First-principles data

crystal & space group & case & theory & remark & result & lab value \\
\hline
ZrMoN$_2$ & P3m1 & Pb$_{Zr}$, site fraction 1/9 & DFT-PBEsol & - & substitution energy 4.44 eV & - \\
rhombohedral chromium(III) chloride & - & freestanding sheet, 1L nanosheet & rev-vdW-DF2 & doubtful & conduction-band effective mass 3.22 m_0 & - \\
hcp Zn & P63/mmc & (10-11) surface, 8.3 Å film & DFT (LDA) & doubtful: it includes the strain energy of another functional's geometry & surface energy 0.96 J/m² & Zn (P63/mmc): mean surface energy = 0.83 J/m² (solid at melting point) \\
CuNi3 & - & (111) film, about 8 Å thick, with Ag for the outermost Cu & DFT-PBEsol & - & vacuum work function 5.14 eV & - \\
MnNiGe & P63/mmc & Al substituting for Ge, under -2% of biaxial strain in the (0001) plane (on the ordered crystal's own axes), 25% Al & DFT-PBE & - & mean density of states in a window of roughly ±0.4 eV centred on E$_F$ 0.664 states/eV per atom; spin polarisation of the electronic states near the Fermi level -20.28 %; total magnetic moment per cell 11.59 μ_B; highest spin moment of any atom 2.916 μ_B & - \\
cubic barium stannate & Pm-3m & Au$_{Ba}$, doped with 25% gold & DFT-PBEsol & doubtful & computed widest gap in the density of states around E$_F$ 0.242 eV & undoped BaSnO3 (perovskite, Pm-3m): band gap = 3.1 eV \\
ferroelectric LiTaO3 & R3c & - & DFT-PBEsol & - & a-axis lattice constant 5.139 Å; unit cell dimension c 13.77 Å & a = 5.15, c = 13.756 Å (298 K, powder XRD) \\
AlB2-type hafnium diboride & P6/mmm & - & DFT (LDA) & doubtful: it includes the strain energy of another functional's geometry & formation energy -1.18 eV/atom & formation enthalpy = -80 kcal/mol (298 K) \\